Calculated properties

1. tetragonal Fe7NiN2 (No. 99): DFT (r2SCAN) largest atomic moment 2.87 μB, magnetisation 2.17 T, size of the spin polarisation at Fermi level 83 %, lead of parallel spins over the best other order 29 meV per magnetic atom
2. Na2Cr2TiO6 (Cm): r²SCAN+U magnetic moment 0.0 μB/atom
3. tetragonal CsMnP (No. 129): DFT (r2SCAN) density 4.39 g/cm³, energy above competing phases -102 meV/atom, cohesive energy 3.10 eV/atom
4. hexagonal Na2PtP (No. 194): DFT (r2SCAN) bulk modulus 45 GPa
5. Co5Ni3 (P4/mmm): DFT (r2SCAN) density 9.17 g/cm³, energy above competing phases 15 meV/atom, cohesive energy 4.70 eV/atom, states at Fermi level 0.83 per eV per atom
6. orthorhombic Ni2CuB (No. 63): DFT (r2SCAN) magnetic moment 0.0 μB/atom
7. Ba2Fe3NiAs4 (P-1): DFT (r2SCAN) formation energy -0.7 eV/atom
8. LT-TiPtGe: DFT (r2SCAN) Debye mean of the sound speeds 2.89 km/s, highest sound speed in any direction 5.36 km/s, lowest sound speed in any direction 2.12 km/s, acoustic impedance of a polycrystal 50.6 MRayl, least lattice thermal conductivity at 300 K by Cahill's model 0.77 W/(m K)
9. orthorhombic Ca(OH)2·H2O (No. 26): r²SCAN+rVV10 theoretical band gap 5.2 eV
10. tetragonal SrV2P2 (No. 139): DFT (PBE) magnetic moment 0.0 μB/atom
11. rhombohedral Mg3BN3 (No. 167): hybrid DFT (HSE06) theoretical band gap 2.5 eV
12. Li2SiO3 (C2/c): DFT (PBE) density 3.30 g/cm³, energy above competing phases 187 meV/atom, cohesive energy 5.20 eV/atom [experimental value: Li2SiO3 (Cmc21): density = 2.48 g/cm³]
13. orthorhombic Ti4RuB2 (No. 65): DFT (r2SCAN) formation energy -0.7 eV/atom
14. S2Br2 (Aea2): rev-vdW-DF2 volume 34 Å³/atom [experimental value: volume = 30.02 Å³/atom (diffraction)]
15. monoclinic TlBiP2S6 (No. 4): hybrid DFT (HSE06) theoretical band gap 2.6 eV [experimental value: band gap = 1.81 eV (optical)]
16. monoclinic PdSeO3 (No. 11): r²SCAN+rVV10 density 5.16 g/cm³, energy above competing phases 5 meV/atom, cohesive energy 3.84 eV/atom
17. NiThI (P-3m1): r²SCAN+rVV10 volume 28 Å³/atom
18. hexagonal Li2BeC (No. 194): r²SCAN+rVV10 formation energy 0.0 eV/atom
19. AgRuF4 (P21/c): r²SCAN+rVV10 spin polarisation of a current along its best direction 0.0 %, largest altermagnetic splitting 0.00 eV, mean altermagnetic splitting 0.000 eV, lead of the best altermagnetic order over the best other -9.6 meV per magnetic atom
20. Sr2FeSbO6 (I4/m): DFT (r2SCAN) largest atomic moment 3.90 μB, magnetisation 0.00 T, lead of parallel spins over the best other order -61.1 meV per magnetic atom
21. orthorhombic CrSBr (No. 59), start: HSE06: spin-polarised G₀W₀@HSE06 margin from the conduction edge up to the lowest empty d level by G0W0 from HSE06 0.00 eV
22. trigonal FeAl2F9 (No. 164): r²SCAN+U formation energy -3.4 eV/atom
23. cubic TiMnIr2 (No. 225): r²SCAN+rVV10 formation energy -0.8 eV/atom
24. cubic Rb2SeCl6 (No. 225): DFT (PBE) density 2.79 g/cm³, energy above competing phases -72 meV/atom, cohesive energy 2.59 eV/atom [experimental value: density = 3.07 g/cm³ (cubic I1_1)]